GGA-PBEsol run on PbZnS2 (P6_3mc) finished: density = 5.472 g/cm³, mean nearest-neighbor separation = 2.445 Å, a = 3.885 Å, unit-cell parameter c = 15.63 Å, average nearest-neighbor distance at the 4-coordinate Pb site = 2.844 Å
GGA-PBEsol run on HfBr2 (hafnium dibromide) (Fm-3m) finished: density = 8.092 g/cm³, mean nearest-neighbor separation = 2.825 Å, a = 6.524 Å, average nearest-neighbor distance at the 6-coordinate Br site = 2.971 Å
GGA-PBEsol run on Mg4TlAg3 (Im-3m) finished: density = 6.872 g/cm³, mean nearest-neighbor separation = 2.906 Å, a = 6.710 Å, mean bond length at the Tl site for 8-fold coordination = 2.906 Å, mean bond length at the Ag site for 8-fold coordination = 2.906 Å
GGA-PBEsol run on CaRh2P2 (I4/mmm) finished: density = 6.686 g/cm³, mean nearest-neighbor separation = 2.450 Å, a = 3.982 Å, unit-cell parameter c = 9.645 Å, average nearest-neighbor distance at the 20-coordinate Ca site = 3.231 Å; vs observed: a = 4.018, c = 9.655 Å (ThCr2Si2-type collapsed tetragonal, single crystal, X-ray diffraction)
GGA-PBEsol run on CSi7 (P-4m2) finished: density = 2.509 g/cm³, mean nearest-neighbor separation = 2.211 Å, a = 3.642 Å, unit-cell parameter c = 10.41 Å, average nearest-neighbor distance at the 4-coordinate C site = 2.062 Å
GGA-PBEsol run on rock-salt BaSe (Fm-3m), -0.5% uniaxial strain along [110] finished: density = 5.104 g/cm³, mean nearest-neighbor separation = 3.275 Å, shortest bond length from Ba to its first coordination sphere = 3.275 Å, maximum first-shell Ba–neighbour separation r_max = 3.280 Å, average lateral strain = 0.152 %; vs observed: unstrained BaSe (B1, Fm-3m): density = 5.02 g/cm³
GGA-PBEsol run on TiCoBi (F-43m) finished: density = 9.963 g/cm³, mean nearest-neighbor separation = 2.576 Å, a = 5.949 Å, average nearest-neighbor distance at the 4-coordinate Bi site = 2.576 Å
GGA-PBEsol run on beta-beryllia finished: density = 2.901 g/cm³, mean nearest-neighbor separation = 1.618 Å, a = 4.614 Å, unit-cell parameter c = 2.690 Å, smallest separation between any beryllium atom and another atom = 1.618 Å; vs observed: density = 2.69 g/cm³ (rutile, high-temperature form, above about 2050 C), a = 4.75, c = 2.74 Å (β)
GGA-PBEsol run on zinc-blende ZnSe (F-43m), +2% biaxial strain in the (001) plane finished: density = 5.293 g/cm³, mean nearest-neighbor separation = 2.451 Å, shortest bond length from Zn to its first coordination sphere = 2.451 Å, maximum first-shell Zn–neighbour separation r_max = 2.451 Å, ε_⊥ (normal to the (001) plane) = -2.436 %; vs observed: unstrained ZnSe (zincblende, F-43m): density = 5.27 g/cm³
GGA-PBEsol run on rock-salt calcium selenide (Fm-3m) finished: density = 3.914 g/cm³, mean nearest-neighbor separation = 2.934 Å, a = 5.868 Å, average nearest-neighbor distance at the 6-coordinate Ca site = 2.934 Å; vs observed: density = 3.82 g/cm³, a = 5.91 Å (host lattice for dilute Eu2+ doping)
GGA-PBEsol run on TiVC2 (P-4m2) finished: density = 4.275 g/cm³, mean nearest-neighbor separation = 1.956 Å, a = 3.226 Å, unit-cell parameter c = 4.586 Å, average nearest-neighbor distance at the 4-coordinate V site = 1.932 Å
GGA-PBEsol run on Ti2TaRu3 (P4/mmm) finished: density = 11.02 g/cm³, mean nearest-neighbor separation = 2.655 Å, a = 3.072 Å, unit-cell parameter c = 9.263 Å, average nearest-neighbor distance at the 14-coordinate Ta site = 2.868 Å
GGA-PBEsol run on HgZn2Se2Te (P3m1) finished: density = 6.489 g/cm³, mean nearest-neighbor separation = 2.496 Å, a = 4.206 Å, unit-cell parameter c = 10.30 Å, average nearest-neighbor distance at the 4-coordinate Hg site = 2.672 Å
GGA-PBEsol run on Hf2VN3 (I4/mmm) finished: density = 11.74 g/cm³, mean nearest-neighbor separation = 2.142 Å, a = 3.103 Å, unit-cell parameter c = 13.23 Å, average nearest-neighbor distance at the 6-coordinate V site = 2.197 Å
GGA-PBEsol run on HfSiC2 (P-4m2) finished: density = 7.401 g/cm³, mean nearest-neighbor separation = 1.989 Å, a = 3.287 Å, unit-cell parameter c = 4.790 Å, average nearest-neighbor distance at the 4-coordinate Hf site = 2.134 Å
GGA-PBEsol run on ordered Ta0.5Nb0.5Mo (Fm-3m) finished: density = 11.86 g/cm³, mean nearest-neighbor separation = 2.767 Å, a = 6.389 Å, average nearest-neighbor distance at the 8-coordinate Nb site = 2.767 Å